With HSE, we obtain for cubic KU₂O₆ (F4̄3m) a calculated direct band gap of 3.05 eV.
With r²SCAN+rVV10, we obtain for rhombohedral Na₂Ti(OH)₆ (R3̄) a calculated direct band gap of 3.83 eV.
Calculations on monoclinic Li₂CuHgF₆ (P2₁/c) with HSE yield a calculated direct band gap of 4.09 eV and a calculated SOC-corrected band gap of 4.08 eV.
Calculations on monoclinic LiScOS (P2₁/c) with HSE yield a calculated direct band gap of 4.18 eV and a calculated SOC-corrected band gap of 3.94 eV.
With HSE, we obtain for trigonal SrCaRu₂O₈ (P3̄m1) a calculated direct band gap of 2.51 eV.
With r²SCAN+rVV10, we obtain for C15H10BrClO2S (P-1) a calculated direct band gap of 3.61 eV.
With HSE, we obtain for orthorhombic Ba₃Ca₃Mn₂N₈ (P2₁2₁2₁) a calculated direct band gap of 1.29 eV.
Calculations on Fr2HgTe2 (C2/m) with HSE yield a calculated direct band gap of 2.37 eV, a calculated SOC-corrected band gap of 1.97 eV and a calculated lowest direct bandgap including spin-orbit interaction of 2.21 eV.
With HSE, we obtain for monoclinic NaCa₂MnCl₈ (P2/m) a calculated direct band gap of 2.14 eV.
Calculations on monoclinic NaBaP₃O₆N₃H₃ (C2/m) with HSE yield a calculated direct band gap of 6.94 eV and a calculated SOC-corrected band gap of 6.59 eV.
Calculations on rhombohedral Ni₃VSb₂(PO₄)₆ (R3) with HSE yield a calculated direct band gap of 1.23 eV and a calculated SOC-corrected band gap of 1.17 eV.
Calculations on monoclinic RbCuCrCl₆ (C2) with r²SCAN+U+rVV10 yield a calculated direct band gap of 0.93 eV.
With HSE, we obtain for monoclinic C₄H₆N₁₀ (P2₁/c) a calculated direct band gap of 2.31 eV and a calculated SOC-corrected band gap of 2.30 eV.
Calculations on cubic Ca₆MnO₈ (Fm3̄m) with HSE yield a calculated direct band gap of 3.84 eV.
Calculations on monoclinic Ca₂AgP (P2₁/m) with r²SCAN yield a calculated direct band gap of 0.69 eV.
Calculations on BaCa3S4 (P4/mmm) with HSE yield a calculated direct band gap of 3.15 eV, a calculated SOC-corrected band gap of 3.05 eV and a calculated lowest direct bandgap including spin-orbit interaction of 3.06 eV.
With HSE, we obtain for tetragonal RaEuZr₂O₆ (P4/mmm) a calculated direct band gap of 2.34 eV.
With HSE, we obtain for monoclinic CuGeO₃ (C2/m) a calculated direct band gap of 4.10 eV. When CuGeO3 (dehydrated dioptase type, R-3) is measured, the band gap is 3.47 eV (powder, 300 K, UV-VIS reflectance).
With HSE, we obtain for monoclinic CaCl₂·4H₂O (P2₁/c) a calculated direct band gap of 7.00 eV and a calculated SOC-corrected band gap of 6.94 eV.
With HSE, we obtain for trigonal LaSc(PO₄)₂ (P3̄m1) a calculated direct band gap of 5.86 eV and a calculated SOC-corrected band gap of 5.87 eV.
Calculations on orthorhombic YZnInTe₃ (Pnma) with HSE yield a calculated direct band gap of 1.59 eV, a calculated SOC-corrected band gap of 1.38 eV and a calculated lowest direct bandgap including spin-orbit interaction of 1.49 eV.
With GW (G₀W₀@r²SCAN), we obtain for tetragonal BaMgO₂ (P4/nmm) a calculated direct band gap of 5.19 eV, a VBM quasiparticle weight Z of 0.76, a renormalisation factor Z at the conduction-band minimum of 0.85, a calculated SOC-corrected band gap of 5.02 eV and a calculated lowest direct bandgap including spin-orbit interaction of 5.18 eV.
Calculations on tetragonal Ba₃U₂P₂O₅ (I4/mmm) with r²SCAN yield a calculated direct band gap of 0.82 eV and a calculated SOC-corrected band gap of 0.45 eV.
With r²SCAN+rVV10, we obtain for monoclinic PtPoBr₂ (P2₁/m) a calculated direct band gap of 1.19 eV and a calculated SOC-corrected band gap of 0.60 eV.
With r²SCAN+rVV10, we obtain for monoclinic NaCa₂YCl₈ (P2/m) a calculated direct band gap of 5.36 eV.
With HSE, we obtain for BaHfSe3 (P-1) a calculated direct band gap of 0.62 eV, a calculated SOC-corrected band gap of 0.47 eV and a calculated lowest direct bandgap including spin-orbit interaction of 0.47 eV.
With GW (G₀W₀@HSE06), we obtain for rhombohedral Ge₂TeSe (R3m) a calculated direct band gap of 1.59 eV, a VBM quasiparticle weight Z of 0.78, a renormalisation factor Z at the conduction-band minimum of 0.79, a calculated SOC-corrected band gap of 0.43 eV and a calculated lowest direct bandgap including spin-orbit interaction of 1.47 eV.
With HSE, we obtain for Sr2FeTaO6 (Fm-3m) a calculated direct band gap of 3.70 eV and a calculated SOC-corrected band gap of 3.59 eV. Experiment gives Sr2FeTaO6 (alloy, Pnma) a band gap of 2.08 eV (nanostructure, diffuse reflectance).
Calculations on Tl4OsO5 (I4) with HSE yield a calculated direct band gap of 1.44 eV, a calculated SOC-corrected band gap of 1.33 eV and a calculated lowest direct bandgap including spin-orbit interaction of 1.43 eV.
Calculations on K2SnF8 (C2/m) with HSE yield a calculated direct band gap of 6.16 eV, a calculated SOC-corrected band gap of 6.15 eV and a calculated lowest direct bandgap including spin-orbit interaction of 6.16 eV.
Calculations on scheelite-type SrWO₄ with GW (G₀W₀@r²SCAN) yield a calculated direct band gap of 7.08 eV, a VBM quasiparticle weight Z of 0.77, a renormalisation factor Z at the conduction-band minimum of 0.82, a calculated SOC-corrected band gap of 7.03 eV and a calculated lowest direct bandgap including spin-orbit interaction of 7.03 eV.
Calculations on TlPr(SO4)2 (R-3) with HSE (remark: 4f levels left out) yield a calculated direct band gap of 6.73 eV.